Calculated properties

Ca₄ZnO₅ (space group I4/mmm)
functional: r²SCAN
remark: doubtful: it includes the strain energy of another functional's geometry
formation energy: -2.86 eV/atom

BaZnF₂Cl₂ (space group R3̄m)
functional: PET-MAD-S 1.6+D3(BJ) (machine-learned potential)
formation energy: -2.36 eV/atom

fluorite-type CoSi₂, -1.5% biaxial strain in the (001) plane
functional: GFN1-xTB (tight binding)
remark: without LO-TO splitting
top zone-centre optical mode: 349 1/cm

CsAg3O2 (space group P-3m1)
functional: LAK
calculated min. direct gap: 1.699 eV

Mo₆CuPt (space group Pm3̄)
functional: TPSS
electronic DOS in a window of about ±0.2 eV centered on the Fermi energy: 0.823 states/eV per atom

In₂GaAlO₆ (space group P6̄m2), +1.6% uniaxial strain along [0001], other dimensions held
functional: GGA-PBE
average distance from each atom to its closest neighbor: 2.000 Å
min. O–1NN distance: 1.912 Å
longest O–neighbour distance in the first coordination sphere: 2.218 Å

B2 TiRu
functional: GGA-PBE
formation energy: -0.75 eV/atom
experimental value: formation enthalpy = -154 kJ/mol (calorimetry)

t-HfO₂, +3% uniaxial strain along [100]
functional: r²SCAN
lowest zone-center optical phonon frequency (negative if imaginary): -107.8 1/cm

Sr2RuNbO6 (space group P4/mmm), +2% biaxial strain in the (001) plane
functional: GGA-PBE
net magnetic moment μ: 0.13 μ_B/atom

Ni₂CoIn₃ (space group Cmmm)
functional: LDA
mean atomic volume: 16.2 Å³/atom

ordered Ga₀.₅Al₀.₅N (space group P3m1), P3m1 order with 17% unlike pairs
functional: GW (G₀W₀@PBE)
calculated band gap E_g: 3.96 eV

Sn₂TiTaO₆ (space group Pmm2), +1% biaxial strain in the (001) plane
functional: optB88-vdW
electronic DOS in a window of about ±0.2 eV centered on the Fermi energy: 0.391 states/eV per atom
strain-induced change in total energy: 2.294 meV atom⁻¹
mean biaxial stress (tension positive): 2.839 GPa

Mo₂S₃ (space group P2₁/m), -1.2% biaxial strain in the (100) plane
functional: GGA-PBE
calculated band gap E_g: 0.00 eV

NaCuO₂ (space group Cmc2₁)
functional: GGA-PBE
mean atomic volume: 12.5 Å³/atom
experimental value: NaCuO2 (C2/m): volume = 11.44 Å³/atom (diffraction)

ordered Al₀.₂₅In₀.₇₅As (space group P4̄3m), on the lattice of AlGa3As4
functional: PET-OMat-S (machine-learned potential)
remark: without LO-TO splitting
top zone-centre optical mode: 392 1/cm

orthorhombic MnNiGe (space group Pnma), +2.4% uniaxial strain along [010]
functional: GGA-PBE
remark: doubtful
uniaxial stress (tension positive): 2.452 GPa

MoSe₂, 2D slab
functional: PET-MAD-S 1.6 (machine-learned potential)
remark: without LO-TO splitting
top zone-centre optical mode: 313 1/cm

RuCoNi (space group I4mm)
functional: GGA-PBE
remark: doubtful: it includes the strain energy of another functional's geometry
formation energy: 0.16 eV/atom

rock-salt VC (space group Fm-3m)
functional: GGA-PBE
remark: without LO-TO splitting
top zone-centre optical mode: 542 1/cm

CoTe (space group P6₃/mmc), -0.75% biaxial strain in the (0001) plane
functional: GGA-PBE
lattice parameter a: 3.882 Å
unit-cell edge length c: 5.332 Å
D_calc: 8.904 g/cc
average distance from each atom to its closest neighbor: 2.608 Å
min. Te–1NN distance: 2.608 Å
longest Te–neighbour distance in the first coordination sphere: 2.608 Å
experimental value: unstrained CoTe (B8, P63/mmc): a = 3.88, c = 5.37 Å, density = 8.77 g/cm³

EuLa₂Te₄ (space group I4̄2d)
functional: PBE+U
highest spin moment of any atom: 6.740 μB

InAlO3 (space group R3m)
functional: PBE+D3(BJ)
formation energy: -1.94 eV/atom

NbAl (space group I4₁/amd)
functional: GGA-PBE
in-plane ρ_0 × λ (⊥ c): 18.27 10⁻¹⁶ Ω m²
ρ × λ parallel to the c axis: 8.617 10⁻¹⁶ Ω m²

LaB₂ (space group P6/mmm)
functional: optB88-vdW
electronic DOS in a window of about ±0.2 eV centered on the Fermi energy: 0.593 states/eV per atom
avg. Fermi velocity v_F: 5.047 10⁵ m/s

PbSiS₄ (space group I4̄), at 6 GPa
functional: GLLB-SC
directionally averaged hole effective mass (harmonic mean): 0.238 m₀

WMoSe₂Te₂ (space group P3m1), +0.75% biaxial strain in the (0001) plane
functional: PBE+D3(BJ)
directionally averaged hole effective mass (harmonic mean): 0.974 m₀
strain-induced change in total energy: 1.358 meV atom⁻¹
mean biaxial stress (tension positive): 1.387 GPa

Ba3ZrTi2O9 (space group Pmm2), -2% uniaxial strain along [001]
functional: HSE06
calculated min. direct gap: 3.925 eV

Ti4Co7Ge6 (space group Im-3m)
functional: r²SCAN
remark: doubtful: it includes the strain energy of another functional's geometry
formation energy: -0.45 eV/atom

hexagonal Rb₃Sb, -1.2% biaxial strain in the (0001) plane
functional: GGA-PBEsol
mean atomic volume: 46.7 Å³/atom

Lu₂Sc₃N₅ (space group Immm)
functional: PET-OMAD-S (machine-learned potential)
compression modulus: 193 GPa

BaAlGeH (space group P3m1), -1.5% uniaxial strain along [0001]
functional: GW (G₀W₀@PBE)
calculated band gap E_g: 0.95 eV

In₂BAl₃N₆ (space group Cm)
functional: SevenNet-0 (machine-learned potential)
remark: without LO-TO splitting
top zone-centre optical mode: 909 1/cm